Simulation summary

A 2D slab of VS2 (in-plane strain: +3%, biaxial) was studied in r2SCAN, where its min. optical phonon freq. at Γ (imag. as negative) equals 189.6 1/cm. CuGaW2O8 [P2] (-3% uniaxial strain along [100]) was studied in PBE, where its lattice parameter a equals 4.528 Å, its cell parameter along the b axis equals 5.788 Å, its c equals 5.030 Å, its density equals 7.922 g/cm³, its avg. NN distance r_NN equals 1.901 Å and its shortest O–neighbor distance in the first coordination shell equals 1.825 Å. Within GFN1-xTB (tight binding), SnSi3 [P3m1] (ε_biax = +1.6% in the (0001) plane) is found to have an average volume per atom of 24.7 Å³/atom. A 2D slab of BiSb3Se3Te3 was studied in PBEsol, where its calculated minimum vertical band gap equals 1.087 eV. Within revPBE, BaTiO3 [Amm2] (ε_biax = -1.2% in the (100) plane) (remark: without LO-TO splitting) is found to have an ω_max(Γ) of 556 1/cm. In the lab, unstrained BaTiO3 (Amm2) shows a highest zone-centre phonon of 532 cm⁻¹ (Raman scattering). zinc-blende BP [F-43m] was studied in PET-MAD-S 1.6 (machine-learned potential), where its average volume per atom equals 11.7 Å³/atom. In the lab, it shows a volume of 11.77 Å³/atom (diffraction). Bi2Al4O9 [Pbam] (under +4.5% shear between [001] and [010]) was studied in PBEsol, where its calculated minimum vertical band gap equals 2.683 eV. Within PBE+D3(BJ), HfSnS2Se2 [Pm] (uniaxial [001] strain of +2%, laterally clamped) is found to have a total energy per atom referenced to zero strain of 2.836 meV atom⁻¹ and a uniaxial stress (+ tensile, − compressive) of 1.921 GPa.